DFT results

Within r2SCAN, the (11$\bar{2}$0) surface of beryllium zinc sulfide (BeZn$_{2}$S$_{3}$) (space group P3m1) (slab thickness = 5.5 Å) is found to have a surface energy of 0.6 J/m².
Within rVV10, Au (remark: doubtful) is found to have a density of states within about 0.4 eV of the Fermi level of 0.279 states/eV per atom.
Within LAK, Nb$_{\mathrm{Ti}}$ in titanium osmium phosphide (TiOsP) (space group P$\bar{6}$2m) (16.7% Nb-doped) is found to have a density of states within about 0.4 eV of the Fermi level of 0.496 states/eV per atom.
Within LDA, a (100) film of FeCoNi (about 12 Å thick ({0001} on the underlying hexagonal axes), with Mn for the outermost Co) (remark: doubtful) is found to have a work function of 5.4 eV.
The (11-20) surface of Mg4TeSe3 (space group R3m) (10.8 Å film) was studied in HSE06, where its calculated band gap equals 3.0 eV.
Within PBE, Al$_{3}$Sb$_{2}$As (space group I$\bar{4}$m2) is found to have a lattice constant a of 4.290 Å, a lattice constant c of 18.19 Å, a density of 3.962 g/cm³, a mean distance to the nearest neighbour of 2.607 Å and a mean distance from As to its 4 nearest neighbours of 2.542 Å.
The (101) surface of thorium germanide (Th$_{3}$Ge$_{2}$) (space group P4/mbm) (slab thickness = 5.5 Å) was studied in PBEsol, where its work function equals 3.3 eV.
Within PBEsol, Ga$_{\mathrm{Sn}}$ (4-fold site) in SnSi$_{2}$CGe$_{2}$ (space group P3m1) (1/6 substitution) (remark: doubtful) is found to have a net spin moment of the cell of 0.376 μB and a largest spin moment on one atom of 0.044 μB.
Within LDA, MgSn2PbO4 (space group I4mm) is found to have a mean electron mass of 0.34 electron masses.
Within PET-OMat-S (machine-learned potential), the Ce-Ir compound CeIr$_{3}$ (space group R$\bar{3}$m) is found to have an energy of formation of -0.6 eV per atom.
The (001) surface of hafnium titanium oxide (HfTiO$_{4}$) (space group C2/m) (slab thickness = 7.2 Å) was studied in PBE, where its electron affinity equals 4.1 eV.
Within PBE, V$_{\mathrm{Mg}}$ (q = 0) in magnesium zinc oxide (MgZnO$_{2}$) (space group R$\bar{3}$m) (32-atom host supercell) (remark: doubtful: the moment doesn't fit the electron count, so bands are partly filled on this k-mesh) is found to have a net spin moment of the cell of 0.591 μB and a largest spin moment on one atom of 0.101 μB.
Within PBEsol, the (10$\bar{1}$0) surface of hcp Hf (space group P6$_{3}$/mmc) (slab thickness = 11.0 Å) is found to have a mean distance to the nearest neighbour of 3.063 Å, a distance between the film's outermost nuclei of 8.937 Å and a shortest distance between two atoms of 3.056 Å.
The (110) surface of Cr-Fe-Rh compound CrFeRh$_{2}$ (space group Pmmm) (slab thickness = 4.2 Å) was studied in MACE-MPA-0 (machine-learned potential), where its surface energy equals 1.8 J/m².
Within PBE+D3(BJ), a sheet of InGaS2 (space group R3m) (2 layers) (remark: doubtful) is found to have an electron affinity of 4.3 eV.
B2 VMn was studied in PBEsol, where its lattice constant a equals 2.837 Å, its density equals 7.698 g/cm³, its mean distance to the nearest neighbour equals 2.457 Å and its shortest distance between two atoms equals 2.457 Å. Experimentally, it has a = 2.904 Å (powder, X-ray Debye-Scherrer).
Within LDA, the (110) surface of Ta-Mo compound TaMo$_{4}$ (space group I4/m) (slab thickness = 14.9 Å) is found to have a work function of 4.1 eV.
The (110) surface of gupeiite (Fe$_{3}$Si) (slab thickness = 7.9 Å) was studied in PBEsol, where its mean distance to the nearest neighbour equals 2.394 Å, its distance between the film's outermost nuclei equals 6.010 Å and its shortest distance between two atoms equals 2.383 Å.
Within PET-MAD-S 1.6 (machine-learned potential), the (11$\bar{2}$0) surface of CuPt-ordered AlGaAs$_{2}$ (slab thickness = 4.0 Å) is found to have a surface energy of 0.6 J/m².
ruthenium nickel silicide (RuNiSi$_{2}$) (space group P4/mmm) was studied in PET-OMat-S (machine-learned potential) (remark: without LO-TO splitting), where its top optical phonon equals 434 cm⁻¹.
Within r²SCAN+D3(BJ), orthorhombic SiS$_{2}$ is found to have a lattice constant a of 5.490 Å, a lattice constant b of 9.615 Å and a lattice constant c of 5.516 Å. Experiment gives it a = 5.564 Å (structure determination, on the paper's own axes).
cubic Ag$_{3}$PO$_{4}$ was studied in PBEsol (remark: doubtful: the gap is so narrow that the bands may be crossed or inverted), where its calculated band gap equals 0.1 eV.
Within PBEsol, barium molybdenum sulfide (BaMoS$_{3}$) (space group P6$_{3}$/mmc) is found to have a volume of 22 Å³ per atom.
Within SevenNet-l3i5 (machine-learned potential), Cd3SSeTe (space group Cm) is found to have a volume of 31 Å³ per atom.
the Mn-Co-Pd compound MnCoPd$_{2}$ (space group Pmmm) was studied in PBE, where its volume equals 14 Å³ per atom.
Within r2SCAN, the (11$\bar{2}$0) surface of AlInPSb (space group R3m) (slab thickness = 8.6 Å) is found to have a surface energy of 0.6 J/m².
Within PBE, ruthenium nickel germanide (RuNiGe$_{4}$) (space group R$\bar{3}$m) is found to have a density of states within about 0.2 eV of the Fermi level of 0.480 states/eV per atom.
The (110) surface of aluminum antimonide (AlSb) (slab thickness = 8.7 Å) was studied in PBEsol, where its mean distance to the nearest neighbour equals 2.659 Å, its distance between the film's outermost nuclei equals 7.133 Å and its shortest distance between two atoms equals 2.649 Å.
Sb$_{\mathrm{Se}}$ in WSeTe (space group P$\bar{6}$m2) (1/8 substitution) was studied in rev-vdW-DF2, where its substitution energy equals 1.8 eV.
Within PBE+D4, Cs$_{\mathrm{Ba}}$ in Ba$_{2}$Ag$_{2}$PBi (space group P$\bar{6}$m2) (25% Cs-doped) is found to have a density of states within about 0.4 eV of the Fermi level of 0.206 states/eV per atom.
Within PBE, the (010) surface of Pd$_{2}$GeSi (space group Pmc2$_{1}$) (slab thickness = 18.8 Å) is found to have a mean distance to the nearest neighbour of 2.471 Å, a distance between the film's outermost nuclei of 17.59 Å and a shortest distance between two atoms of 2.379 Å.
Within PBEsol, the (110) surface of Ru-Ni compound RuNi (space group P4/mmm) (slab thickness = 7.3 Å) is found to have a work function of 5.1 eV.